vdW-DF2 run on monoclinic intermetallic NiCu2Sn4 (space group C2/m), (010) face, slab thickness = 6.2 Å finished: density of states N(E) averaged over approximately EF ± 0.2 eV = 0.529 states/eV per atom
DFT-PBEsol run on Ir2Pt (space group P-3m1) finished: density of states N(E) averaged over approximately EF ± 0.2 eV = 1.152 states/eV per atom, average electron speed at the Fermi level = 4.901 10⁵ m/s
r2SCAN-L run on tetragonal intermetallic Rh4Ni (space group I4/m), (101) face, slab thickness = 9.4 Å finished: density of states N(E) averaged over approximately EF ± 0.2 eV = 1.687 states/eV per atom
DFT-HSE06 run on hexagonal intermetallic Mn3Sn (space group P63/mmc) finished: density of states N(E) averaged over approximately EF ± 0.2 eV = 0.389 states/eV per atom, spin polarization ratio near the Fermi energy = -25.82 %, max. atomic spin moment ms = 3.583 μ_B; vs measured: ordered moment = 3 μB (for Mn, by neutron diffraction)
DFT (LDA) run on orthorhombic molybdenum rhenium selenide (MoReSe4) (space group Pmmn), two-dimensional structure, 1L finished: density of states N(E) averaged over approximately EF ± 0.2 eV = 0.480 states/eV per atom
DFT-PBEsol run on rhombohedral lanthanum nickel aluminum germanide (LaNiAl4Ge2) (space group R-3m), (10-10) face, slab thickness = 5.9 Å finished: density of states N(E) averaged over approximately EF ± 0.2 eV = 0.527 states/eV per atom
TM run on tetragonal palladium arsenide (Pd4As) (space group P-421c) finished: density of states N(E) averaged over approximately EF ± 0.2 eV = 0.591 states/eV per atom
DFT-PBEsol run on orthorhombic intermetallic TiV6Mo5 (space group Cmmm), (010) face, slab thickness = 19.4 Å finished: density of states N(E) averaged over approximately EF ± 0.2 eV = 1.079 states/eV per atom
DFT-PBEsol run on orthorhombic YFeO3 (space group Pnma), (100) surface, 5.5 Å film finished: density of states N(E) averaged over approximately EF ± 0.2 eV = 0.513 states/eV per atom, spin polarization ratio near the Fermi energy = -63.26 %, max. atomic spin moment ms = 2.630 μ_B
DFT-r2SCAN run on manganese gallium silicide (Mn2Ga2Si), film with its surfaces parallel to the (0001) planes, about 10 Å thick, orientation given in the ordered crystal's axes, with lead in place of the outermost gallium finished: density of states N(E) averaged over approximately EF ± 0.2 eV = 0.581 states/eV per atom, spin polarization ratio near the Fermi energy = -58.70 %, max. atomic spin moment ms = 3.201 μ_B
DFT-r2SCAN run on tetragonal intermetallic Ta6VFe (space group I4/mmm), (100) face, slab thickness = 6.7 Å (remark: doubtful) finished: density of states N(E) averaged over approximately EF ± 0.2 eV = 1.206 states/eV per atom
vdW-DF run on hexagonal Y3Ag3Si2Ge (space group P-62m), (10-10) face, slab thickness = 18.1 Å finished: density of states N(E) averaged over approximately EF ± 0.2 eV = 0.210 states/eV per atom